DFT results

ZnPd2MgCa (I-4m2, No. 119) / DFT-PBEsol / calculated band gap 0.00 eV
AcKTe2 (P6_3/mmc, No. 194) / DD-PBE0 / calculated band gap 2.89 eV
alpha-rhombohedral B, at p = 5 GPa / rSCAN / calculated band gap 1.54 eV; vs measured: B (phase not stated) at ambient pressure: band gap = 1.6 eV (298 K, indirect)
AlCuSr2 (R3m, No. 160) / OFR2 / calculated band gap 0.00 eV
β-TeO3, ε_biax = +1.6% in the (10-10) plane, all other strains zero / DFT-HSE06 / calculated band gap 2.62 eV; vs measured: unstrained TeO3 (R-3c): optical gap = 3.1 eV (at an unstated temperature, by diffuse reflectance)
NiPt4Co (P4/mmm, No. 123), +1.5% axial strain in the [100] direction / HISS / calculated band gap 0.00 eV
Sc3LuB8 (P6/mmm, No. 191) / HISS / calculated band gap 0.00 eV
HfTa2 (P-62m) / DFT-r2SCAN / calculated band gap 0.00 eV
CuIr2Nb (P4/mmm, No. 123) / HISS / calculated band gap 0.00 eV
Cs3RbCu2P2 (Pm), -3.6% biaxial strain in the (100) plane, other dimensions held / DFT-HSE06 / calculated band gap 1.44 eV
Al2In2PAs3 (R3m, No. 160), shear strain of +1.12% between the [1-100] and [11-20] directions / DFT-HSE06 / calculated band gap 1.47 eV
Al5Rh4Ru (P4/mmm, No. 123), lattice fixed to that of RuCo4Al5 / HSE12 / calculated band gap 0.00 eV